DFT results

Crystal; Space group; Theory; Remark; Total magnetic moment per atom [Bohr magnetons per atom]; lab value
Ce3EuErN5; #12; r2SCAN meta-GGA; 4f moments left out; 0.84; -
Ra4AcThMo2O12; P2/m; HSE06 hybrid DFT; -; 0.00; -
In5SnBi3; #215; r2SCAN+rVV10; -; 0.00; -
Cr2IrSe5; #8; r2SCAN+rVV10; the magnetic order is undecided; 0.00; -
Y5B2; #14; r2SCAN meta-GGA; the magnetic order is undecided; 0.00; -
Ge3MoN3; #2; r2SCAN meta-GGA; -; 0.00; -
Er2CrFe2Ge5; #72; r2SCAN meta-GGA; 4f moments left out; 0.00; -
TcCCl7; #14; r2SCAN+rVV10; -; 0.00; -
ScSiF7; #74; r2SCAN+U+rVV10; -; 0.00; -
Ga2Si2O7; #12; r2SCAN meta-GGA; -; 0.00; -
Ti2Nb7WSe16; P-6m2; r2SCAN+rVV10; the magnetic order is undecided; 0.06; -
NaCdBi; #129; r2SCAN+rVV10; -; 0.00; -
MgZnPt2S4; #115; r2SCAN+rVV10; -; 0.00; -
LaAgMgSe3; #2; r2SCAN+rVV10; -; 0.00; -
Ni3GeS5; #2; r2SCAN+rVV10; -; 0.00; -
ScIrSbTe5; #1; r2SCAN+rVV10; -; 0.00; -
MnFe(PO4)2; #26; r2SCAN+U; -; 0.00; -
Pr6CoBr10; #2; r2SCAN+rVV10; 4f moments left out; 0.00; -
B3AsO6; #146; r2SCAN meta-GGA; -; 0.00; -
CuFeSc2O6; #8; r2SCAN+U; -; 0.00; -
SiTeS; #24; r2SCAN+rVV10; -; 0.00; -
Cu2MnHfS4; #12; r2SCAN+rVV10; -; 0.00; -
Sr2CrOsO6; #87; r2SCAN+U; -; 0.00; Sr2CrOsO6 (R-3): saturation moment per atom = 0.022 μB (polycrystal, 4.5 K, vibrating-sample magnetometry up to 35 T)
SrMn3O4; #4; r2SCAN+U; -; 0.00; -
Fe2Se3 (diiron triselenide); #36; r2SCAN meta-GGA; -; 0.00; -
ZnAl2GeSe6; #9; r2SCAN+rVV10; -; 0.00; -
Ge3O5; #31; r2SCAN meta-GGA; -; 0.00; -
LaMgNiN3; #99; r2SCAN meta-GGA; the magnetic order is undecided; 0.17; -
Cu2TcO3; #12; r2SCAN+U; -; 0.00; -
Ga2Ti5N3; #166; r2SCAN meta-GGA; -; 0.00; -
AuSiNS; Pna21; r2SCAN+rVV10; -; 0.00; -
ordered InTe0.5S2.5; #2; r2SCAN+rVV10; -; 0.00; -